Calculated properties

DFT (PBE) run on rhombohedral Al2CS [R3m], -1% equibiaxial strain in (0001) finished: energy relative to the unstrained structure = 2.723 meV per atom, mean in-plane stress (negative in compression) = -2.783 GPa
r2SCAN+SOC run on wurtzite CdSe [P63mc] finished: elastic stiffness coefficient c44 = 12.91 GPa, Poisson's ratio from the Hill-averaged bulk and shear moduli = 0.368, longitudinal sound velocity vl (polycrystalline) = 3.598 km/s, speed of sound (shear waves, polycrystal) = 1.645 km/s, Debye temperature (elastic) = 180.0 K; vs measured: C44 13.4 GPa, Poisson's ratio 0.37, longitudinal speed of sound 3.86 km/s (single crystal, 300 K, piezoelectrically active mode), transverse speed of sound 1.622 km/s (polycrystal, 295 K, ultrasonic pulse-echo), Debye temperature 182 K
DFT (PBEsol) run on hexagonal Ba3GaPO7 [P63mc] (remark: doubtful: it includes the strain energy of another functional's geometry) finished: E_f = -2.55 eV per atom
optB88-vdW run on trigonal YScAlN3 [P3m1] finished: B0 = 190 GPa
GFN1-xTB (tight binding) run on zinc-blende InAs [F-43m], +0.75% biaxial strain in the (110) plane finished: mean atomic volume = 28.3 A^3/atom; vs measured: unstrained InAs (F-43m): volume 27.79 Å³/atom (diffraction)
DFT-LDA run on WZ aluminum arsenide, +3% equibiaxial strain in (0001) (remark: doubtful) finished: total (electronic + ionic) dielectric constant = 12.0; vs measured: unstrained AlAs (F-43m): static permittivity 10.06 (300 K, derived from the measured refractive index)
DFT (PBE) run on tetragonal Rb3TiF7 [P4/mbm], +0.5% equibiaxial strain in (001) finished: lattice parameter a = 8.339 angstrom, lattice constant c = 6.019 angstrom, calculated density = 3.470 g/cm3, mean nearest-neighbour distance = 2.265 angstrom, shortest Rb–X distance (X in the first shell) = 2.830 angstrom, maximum distance from Rb to its first-shell neighbors = 3.132 angstrom; vs measured: unstrained Rb3TiF7 (P4/mbm): a = 8.202, c = 5.979 Å (diffraction); unstrained Rb3TiF7 (phase not stated): density 3.63 g/cm³
PET-OMAD-S (machine-learned potential) run on tetragonal In2NP [P-4m2] finished: B0 = 91 GPa
DFT (PBEsol) run on Ta5MoC6 [C2/m] finished: density of states within about 0.4 eV of the Fermi energy = 0.348 states/eV per atom
AM05 run on cubic NaBeAs [F-43m] finished: mean atomic volume = 16.1 A^3/atom; vs measured: NaBeAs (P63/mmc): volume 18.85 Å³/atom (diffraction)
DFT-LDA run on Mo4SeTe7 [P3m1], +0.5% biaxial strain in the (0001) plane finished: mean atomic volume = 24.0 A^3/atom
r2SCAN+D3(BJ) run on trigonal Hf3Ta2Se8Te2 [P3m1] finished: lattice parameter a = 3.676 angstrom, lattice constant c = 31.79 angstrom, calculated density = 7.966 g/cm3, mean nearest-neighbour distance = 2.661 angstrom, shortest Ta–X distance (X in the first shell) = 2.628 angstrom, maximum distance from Ta to its first-shell neighbors = 2.629 angstrom
DFT (PBEsol) run on monoclinic MnZnTe2 [Cm] finished: largest single-site spin moment (m_max) = 3.946 μ_B
revPBE run on orthorhombic MnFePt3Ni3 [Pmm2] finished: density of states within about 0.2 eV of the Fermi energy = 0.667 states/eV per atom, spin polarisation near the Fermi level = -24.64 %, largest single-site spin moment (m_max) = 3.466 μ_B
DFT (PBEsol) run on w-boron nitride [P63mc] finished: B0 = 385 GPa; vs measured: bulk modulus 400 GPa (wurtzite, 300 K)
PET-MAD-S 1.6 (machine-learned potential) run on tetragonal potassium tetrafluorobromate [I4/mcm] finished: E_f = -1.80 eV per atom; vs measured: formation enthalpy -967.4 kJ/mol (quoted from Shagalov's 2010 dissertation)
DFT-LDA run on BaSb2 [P21/m] (remark: doubtful) finished: density of states within about 0.2 eV of the Fermi energy = 0.134 states/eV per atom
HSE06 hybrid DFT run on PbFCl-type SrFBr, under uniaxial strain of -1% in the [110] direction finished: calculated lowest direct bandgap = 6.303 eV
GFN1-xTB (tight binding) run on tetragonal Pb4SnTe5 [I4/mmm] finished: mean atomic volume = 29.2 A^3/atom
r2SCAN+rVV10 run on BiNiSe3 [C2/m], at 4.5 GPa finished: density of states within about 0.2 eV of the Fermi energy = 0.360 states/eV per atom
PBE0@PBE run on tetragonal ordered ZnS0.5Se0.5 [P-4m2], +2.4% uniaxial deformation along [001], cell otherwise fixed finished: calculated lowest direct bandgap = 3.114 eV
PW91 run on NbN [Fm-3m] (remark: doubtful) finished: density of states within about 0.2 eV of the Fermi energy = 0.462 states/eV per atom
r2SCAN meta-GGA run on Mg2Zn2S3Se [P3m1] (remark: without LO-TO splitting) finished: maximum zone-center phonon frequency (no LO-TO splitting) = 402 cm⁻¹
DFT (PBE) run on orthorhombic Li2AgSb [Cmcm] finished: lowest optical phonon frequency at Γ (imaginary shown as negative) = 29.24 cm⁻¹
DFT (PBE) run on antifluorite diiridium phosphide (remark: without LO-TO splitting) finished: maximum zone-center phonon frequency (no LO-TO splitting) = 316 cm⁻¹
vdW-DF2 run on monoclinic Cu2PbO2 [C2/c] (remark: doubtful) finished: harmonic average of the effective mass of holes over crystal directions = 1.712 m0
rev-vdW-DF2 run on trigonal Ge2SbAlTe5 [P3m1], 0.5 GPa finished: mean atomic volume = 28.1 A^3/atom
EAM (force field) run on PtAu2 [Cmcm] finished: mean atomic volume = 16.3 A^3/atom
DFT (PBEsol) run on monoclinic AgZn2GaO4 [P2/m], 4 GPa finished: CBM effective mass = 0.43 m0
r2SCAN+rVV10 run on β-yttrium disilicate [C2/m] finished: calculated VBM–CBM gap = 5.37 eV
DFT (PBEsol) run on orthorhombic Pb3ZrSn2O9 [Pmm2], -0.5% equibiaxial strain in (001) finished: CBM effective mass = 0.40 m0
MACE-MPA-0 (machine-learned potential) run on tetragonal Ba2CaHf3O9 [P4/mmm] finished: elastic stiffness coefficient c44 = 71.54 GPa, Poisson's ratio from the Hill-averaged bulk and shear moduli = 0.268, longitudinal sound velocity vl (polycrystalline) = 6.088 km/s, speed of sound (shear waves, polycrystal) = 3.426 km/s, Debye temperature (elastic) = 465.4 K